Calculated properties

formula & space group & case & theory & remark & result & experiment \\
\hline
CdZn2S3 & Cmc21 & - & r2SCAN+rVV10 & - & net magnetic moment 0.00 μB per atom & - \\
Ta4WGeB2 & I4/mcm, #140 & - & DFT (r2SCAN) & - & net magnetic moment 0.00 μB per atom & - \\
(10-11) NdPt3Al2 surface & P6/mmm, #191 & - & DFT (r2SCAN) & - & surface energy 1.63 J/m² & - \\
(100) BiRhSe surface & P2_13, #198 & - & DFT (r2SCAN) & on (100), S next to Rh, H to Se & barrier to splitting adsorbed H2S in r2SCAN 0.69 eV; energy of H2S's fragments side by side in r2SCAN -0.22 eV; transition-state energy for splitting H2S in r2SCAN -0.193 eV & - \\
BaMg6Si2 & C2/m & (100) surface & DFT (r2SCAN) & - & surface energy 0.68 J/m² & - \\
Ba3GeCl2 & Immm, #71 & - & r2SCANh & - & formation energy -1.80 eV per atom & - \\
cubic CaTiO3 & Pm-3m & - & DFT (r2SCAN) & - & volume 11.4 Å³ per atom & CaTiO3 (Pnma): volume 11.18 Å³/atom (diffraction) \\
VCo4Be3 & P4/mmm, #123 & - & DFT (r2SCAN) & - & bulk modulus 229 GPa & - \\
(131) Mn3Al2Ge surface & Cmmm, #65 & - & DFT (r2SCAN) & - & adsorption energy of whole N2 in r2SCAN -0.17 eV & - \\
(10-2) Bi3TeS6 surface & P2_1/m, #11 & - & DFT (LDA) & - & surface energy 0.26 J/m² & - \\
HgSb2O6 & P-31m & (10-12) surface & DFT (r2SCAN) & - & ionization potential 7.23 eV & - \\
(310) NaPt2Zn4 surface & P4_2/mnm, #136 & - & DFT (r2SCAN) & - & surface energy 0.91 J/m² & - \\
RaTaSe3 & P63/mmc & (30-31) surface & r2SCAN+rVV10 & - & surface energy 0.54 J/m² & - \\
La5AsS4 & I4/mmm & - & DFT-PBEsol & - & bulk modulus 85 GPa & - \\
NaCSO3F3 & R-3, #148 & - & r2SCAN+rVV10 & - & density 2.35 g/cm³; energy above competing phases 133 meV/atom; cohesive energy 4.32 eV/atom & - \\
BiRhTe & P2_13, #198 & - & r2SCAN+rVV10 & - & volume 23.3 Å³ per atom & - \\